First-principles data

Task: estimate the PBE+U result for monoclinic InCr2SbO8 (C2/c).
Answer: largest single-site spin moment (m_max) 2.230 μ_B

Task: estimate the PBE result for tetragonal Ti2Mo2CN (I-4m2) (biaxially strained by -1.2% in the (100) plane).
Answer: mean atomic volume 12.6 Å³/atom

Q: What does Stillinger-Weber (force field) give for tetragonal Cd2TeSe (P-4m2)?
A: The mean atomic volume is 30.7 Å³/atom.

Q: What does PET-OMat-S (machine-learned potential) give for tetragonal Fe3Pt2Ni3 intermetallic (P-4m2)?
A: The mean atomic volume is 12.6 Å³/atom.

Q: What does r2SCAN+rVV10 give for HfTiN2 (R3m)?
A: The calculated band gap Eg is 0.00 eV.

Task: estimate the PET-OMat-S (machine-learned potential) result for HfTaNb4N6 (P3m1).
Answer: bulk elastic modulus 264 GPa

Q: What does Stillinger-Weber (force field) give for CdZnSSe (P3m1) (-2.4% uniaxial strain along [0001])?
A: The energy relative to the unstrained structure is 4.429 meV/atom and the uniaxial stress (+ tensile, − compressive) is -2.481 GPa.

Q: What does PBEsol give for monoclinic GeSi2N4 (Pm)?
A: The heat of formation is -0.85 eV/atom.

Task: estimate the PBEsol result for orthorhombic hafnium tungsten vanadium oxide (Hf2WVO8) (Cmmm) (biaxially strained by -1% in the (100) plane).
Answer: calculated band gap Eg 0.00 eV

Task: estimate the r²SCAN result for Li2CdMnF7 (Imma).
Answer: largest single-site spin moment (m_max) 3.740 μ_B

Q: What does r²SCAN give for tetragonal rubidium scandium tantalum oxide (RbScTa2O6) (I-42m)?
A: The calculated band gap Eg is 0.00 eV.

Task: estimate the PBE result for orthorhombic K2MnPI (Ima2) (+3% equibiaxial strain in (100), other strain components zero) (remark: not the ground state).
Answer: magnetization M 1.00 μB/atom

Q: What does r2SCAN+rVV10 give for zinc blende cadmium telluride (F-43m) (remark: doubtful: it includes the strain energy of another functional's geometry)?
A: The E − EWZ is -3.11 meV/atom.

Task: estimate the PBE result for LaAuSi (I41md).
Answer: mass per unit volume 8.580 g/cm3, average nearest-neighbor distance 2.762 Å, unit cell dimension a 4.312 Å, cell parameter along the c axis 15.15 Å and Au-site bond length averaged over the 3 nearest neighbours 2.507 Å

Task: estimate the PBEsol result for Fe2CoPd (Pmmm) (-1.5% biaxial strain in the (010) plane).
Answer: electronic density of states near the Fermi level (within about 0.4 eV) 0.798 states/eV per atom, electron spin polarization in an energy window around EF -57.79 %, largest single-site spin moment (m_max) 2.786 μ_B, energy relative to the unstrained structure 2.945 meV/atom and ⟨σ∥⟩ (tension positive) -2.761 GPa

Task: estimate the LDA result for fluorite-type tin dioxide (Fm-3m).
Answer: bulk elastic modulus 226 GPa
Measurements on SnO2 (P42/mnm) find a bulk modulus of 205 GPa.

Task: estimate the SevenNet-0 (machine-learned potential) result for orthorhombic In3PAs2 (Imm2).
Answer: mean atomic volume 28.3 Å³/atom

Q: What does PBEsol give for rhombohedral hafnium zirconium oxide (Hf2Zr3O10) (R-3m) (biaxially strained by +2% in the (0001) plane)?
A: The directional harmonic mean hole mass ⟨1/mh*⟩⁻¹ is 0.708 m₀, the energy relative to the unstrained structure is 7.632 meV/atom and the ⟨σ∥⟩ (tension positive) is 5.834 GPa.

Task: estimate the LDA result for monoclinic GeSi5N8 (Pm).
Answer: directional harmonic mean hole mass ⟨1/mh*⟩⁻¹ 1.066 m₀

Task: estimate the PBEsol result for YSi2 (P6/mmm) (+2% biaxial strain in the (0001) plane).
Answer: lowest ω_opt(Γ) (< 0 if imaginary) 152.1 cm^-1

Q: What does r²SCAN give for monoclinic yttrium scandium indium nitride (Y2Sc2InN5) (C2/m)?
A: The directional harmonic mean hole mass ⟨1/mh*⟩⁻¹ is 0.584 m₀.

Task: estimate the LDA result for hexagonal Cd3SeTe2 (P6_3mc).
Answer: calculated band gap Eg 0.30 eV

Task: estimate the r²SCAN result for 2H-gold.
Answer: lowest ω_opt(Γ) (< 0 if imaginary) 38.06 cm^-1

Task: estimate the WC result for In2SeS (P3m1) (at 6 GPa).
Answer: calculated smallest direct gap 0.708 eV

Task: estimate the PBEsol result for orthorhombic Au2SnCO (Amm2).
Answer: heat of formation 0.37 eV/atom

Task: estimate the rev-vdW-DF2 result for hexagonal boron nitride (sheared by +2.25% between the [1-100] and [11-20] axes).
Answer: lowest ω_opt(Γ) (< 0 if imaginary) 34.57 cm^-1

Q: What does HSE06@PBE give for ilmenite-type magnesium metagermanate?
A: The calculated smallest direct gap is 6.151 eV.
Measurements on MgGeO3 (Pbca) find an optical gap of 5.68 eV (polycrystal, 295 K, diffuse reflectance).

Q: What does rev-vdW-DF2 give for CdSn3S4 (P4mm)?
A: The mean atomic volume is 24.8 Å³/atom.

Task: estimate the r²SCAN result for KNbO3 (P4mm) (-2.4% biaxial strain in the (001) plane) (remark: doubtful: it relaxed to a cell whose proportions differ from the given one's by over 8%).
Answer: energy relative to the unstrained structure 16.40 meV/atom and ⟨σ∥⟩ (tension positive) -7.595 GPa

Task: estimate the r²SCAN result for orthorhombic cesium vanadium oxide (CsVO2) (Cmce).
Answer: magnetization M 0.50 μB/atom

Q: What does PBE give for a sheet of SnSe (remark: doubtful)?
A: The ionization potential is 5.37 eV.

Q: What does optB86b-vdW give for orthorhombic calcium trisulfide (Pmm2) (at 2 GPa) (remark: doubtful)?
A: The electronic density of states near the Fermi level (within about 0.2 eV) is 0.160 states/eV per atom.